Calculated properties

formula  space group  lab value  functional  remark  volume [A^3/atom]
Sc5SiSeS3  Cm  -  PBEsol  -  18.1
tetragonal LiO  #136  LiO (P63/mmc): volume 8.37 Å³/atom (diffraction)  PBEsol  -  9.7
Ba3SiO  I4/mcm  -  HSE06  -  30.6
hexagonal Sr2CoCuP2  #187  -  MACE-MPA-0 (machine-learned potential)  -  20.6
hexagonal Ca2Pb3As3O12Br  #176  -  MACE-MPA-0 (machine-learned potential)  -  16.3
InSO3H  P-1  -  r2SCAN  -  12.7
cubic Ti3ZrO  #221  -  PBEsol  -  14.8
La4AlGa3O12  P-1  -  HSE06  -  11.5
L12 TiCo3  #221  volume 11.80 Å³/atom (diffraction)  r2SCAN  doubtful  11.5
trigonal TiNb2Ru3  #164  -  PBEsol  -  15.0
orthorhombic Ti2V10Cr3Mo  #47  -  r2SCAN  -  13.4
orthorhombic BaYTeSeH  #47  -  r2SCAN  -  29.1
Sr2Ni6Sn  C2/m  -  SG4  -  16.4
monoclinic Fe2RuCo5Ni2  #8  -  MACE-MPA-0 (machine-learned potential)  -  11.5
hexagonal Zr6ZnBi2  #189  -  PBEsol  -  22.1
orthorhombic BaSr7Pb2Te10  #38  -  PET-MAD-S 1.6 (machine-learned potential)  -  37.6
tetragonal Y8InSe4  #87  -  PET-OMat-S (machine-learned potential)  -  27.6
monoclinic PdCuAu3  #8  -  EAM (force field)  -  15.5
SrAu2AgGe  Imm2  -  PBEsol  -  21.5
BaTaSbO6  P312  -  LDA  -  15.2
tetragonal ScPd2In7  #139  -  r2SCAN  -  22.1
Ag2GaBO4  I-4  -  HSE06  -  11.3
tetragonal ordered AlAs0.8P0.2  #82  -  PET-OMat-S+D3(BJ) (machine-learned potential)  -  22.2
triclinic Co4Se4BrCl3  #1  -  rVV10  doubtful: it relaxed to a cell whose proportions differ from the given one's by over 8%  19.8
monoclinic ZrMoHfTaC2N2  #12  -  PET-MAD-S 1.6 (machine-learned potential)  -  11.4
tetragonal Ni5GaAs  #123  -  PBEsol  -  11.8
monoclinic MnNi4Si4Ge2  #5  -  MACE-MPA-0 (machine-learned potential)  -  14.1
CrCoGe  Cmcm  CrCoGe (P63/mmc): volume 12.43 Å³/atom (300 K, diffraction)  PBEsol  -  11.8
PuSe  Fm-3m  volume 24.05 Å³/atom (diffraction)  MACE-MPA-0 (machine-learned potential)  -  25.3
FeCo2B  Pna21  -  PBEsol  -  9.1
orthorhombic Zr4C2N  #65  -  PET-OMAD-S (machine-learned potential)  -  14.2
monoclinic Pb3SeSTe  #15  -  PBEsol  -  29.1